Computed values

4H-Ge (space group P63/mmc), (0001) surface, 13.2 Å film, hydrogen-capped / PBE / surface energy relative to the bulk and H2 molecules: 0.286 J/m²
ordered GaSe<sub>0.5</sub>S<sub>0.5</sub> (space group No. 8), free-standing 2D crystal, 1 layer / PBE0@PBE / calculated band gap: 3.8 eV
(11-20)-oriented ordered Zr<sub>0.5</sub>Ti<sub>0.5</sub>N surface (space group No. 166), 9.4 Å film / optB88-vdW (remark: doubtful: it includes the strain energy of another functional's geometry) / surface energy: 2.9 J/m²
NaCl-type calcium selenide / LDA (VWN) / calculated band gap: 1.9 eV [measured: band gap 3.85 eV]
periclase (magnesia), (110) surface plane, 10.4 Å film / PBE+D3(BJ) (remark: doubtful: it includes the strain energy of another functional's geometry) / surface energy: 2.8 J/m² [measured: MgO (Fm-3m): mean surface energy 1 J/m² (298 K)]
WMo3S8 (space group Imm2), Bi substituting for Mo (site 1 of 2), 1 in 6 / SevenNet-0+D3(BJ) (machine-learned potential) / substitution energy: 4.5 eV
TaGa<sub>2</sub>Al intermetallic (space group No. 119), (100) surface plane, 7.6 Å film / r2SCAN / work function: 4.5 eV
(11-20)-oriented InAl<sub>2</sub>AsSb<sub>2</sub> surface (space group No. 156), 6.6 Å film / WC (remark: doubtful: it includes the strain energy of another functional's geometry) / surface energy: 0.6 J/m²
lanthanum oxyiodide (LaOI) (space group No. 129), free-standing 2D crystal, 1 layer / PBE+D3(BJ) / formation energy: -3.0 eV per atom
ordered In<sub>0.2</sub>Ga<sub>0.4</sub>Al<sub>0.4</sub>As (space group No. 8) / AM05 / mean electron effective mass: 0.04 electron masses
RhCu intermetallic (space group No. 187), (11-20) surface plane, 6.7 Å film / LDA (remark: doubtful) / work function: 5.0 eV
diyttrium carbide (Y<sub>2</sub>C), thin film exposing the (11-20) face, about 7 Å thick / PBEsol / density of states within about 0.2 eV of the Fermi level: 0.915 states/eV per atom
Bi2Sb2Se3Te3 (space group Pm) / revTPSS (remark: doubtful: it includes the strain energy of another functional's geometry) / formation energy: -0.3 eV per atom
(10-10)-oriented wurtzite aluminium phosphide surface (space group No. 186), 13.4 Å film / PBEsol / calculated band gap: 1.6 eV [measured: bulk AlP (phase not stated): band gap 2.45 eV (approximate)]
CoNi2Si6 (space group Immm), (001) surface, 11.4 Å film / PBEsol / density of states within about 0.2 eV of the Fermi level: 0.210 states/eV per atom
TiTaRu<sub>4</sub>Al<sub>2</sub> intermetallic (space group No. 166), (11-20) surface plane, 6.4 Å film / r2SCAN / work function: 4.6 eV
InGaS3 (space group R32) / HSE06@PBE / calculated band gap: 1.3 eV [measured: InGaS3 (P61): band gap 2.73 eV (imaging spectroscopic ellipsometry)]
fcc platinum / optB88-vdW / volume: 16 Å³ per atom [measured: volume 15.09 Å³/atom (diffraction)]
Ni2GeSi (space group Pmn21), (100) surface, 5.0 Å film / PBEsol / surface energy: 1.9 J/m²
SrMgO2 (space group Pnma), (001) surface, 16.3 Å film / rigid-ion Morse (force field) / surface energy: 1.1 J/m²
cadmium(II) chloride (CdCl<sub>2</sub>) (space group No. 115), free-standing 2D crystal, 5 layers / PBE+D3(BJ) (remark: doubtful: the cell may not be fully relaxed) / calculated band gap: 3.1 eV [measured: bulk CdCl2 (R-3m): band gap 6.4 eV (single crystal, near-normal-incidence reflectance)]
TiMoS<sub>4</sub> (titanium molybdenum sulfide) (space group No. 187), neutral S<sub>i</sub>, 24-atom cell, from the pure elements / MACE-MPA-0 (machine-learned potential) (remark: doubtful: it includes the strain energy of another functional's geometry) / formation energy: 2.0 eV
LuYTa<sub>2</sub>O<sub>8</sub> (lutetium yttrium tantalum oxide) (space group No. 5), N<sub>O</sub> (site 1 of 4), 12.5% N / PBE0 (remark: doubtful) / calculated widest gap near the Fermi level: 2.942 eV
BiTe (space group P-3m1) / PBE+D3(BJ) / lattice constant a: 4.420 Å / lattice constant c: 23.73 Å [measured: a = 6.47 Å (298 K)]
(11-20)-oriented CuPt-ordered In<sub>0.5</sub>Al<sub>0.5</sub>P surface (space group No. 160), 4.1 Å film / PBE / electron affinity: 3.7 eV
(11-20)-oriented ordered HgSe<sub>0.5</sub>Te<sub>0.5</sub> surface (space group No. 156), 8.9 Å film / PBE+D3(BJ) / ionization potential: 5.1 eV
cubic diamond (carbon), (110) surface plane, 11.4 Å film, hydrogen-capped / r2SCAN+rVV10 / electron affinity: 0.7 eV
Ge<sub>2</sub>SiN<sub>4</sub> (space group No. 6) / PBE / formation energy: -0.3 eV per atom
ordered In<sub>0.5</sub>Ga<sub>0.5</sub>Se (space group No. 6), free-standing 2D crystal, 1 layer / HSE06@PBE / calculated smallest direct gap: 2.567 eV
(0001)-oriented hcp technetium surface, 8.8 Å film / revPBE / density of states within about 0.2 eV of the Fermi level: 0.715 states/eV per atom
ZrO2 (space group P42/nmc) / rigid-ion Morse (force field) (remark: doubtful) / volume: 11 Å³ per atom [measured: volume 11.13 Å³/atom (diffraction)]
Ti<sub>2</sub>Fe<sub>3</sub>Ga intermetallic (space group No. 194) / PBEsol (remark: doubtful) / density of states within about 0.4 eV of the Fermi level: 0.725 states/eV per atom / spin polarisation near the Fermi level: 7.24 % / largest spin moment on one atom: 1.627 μB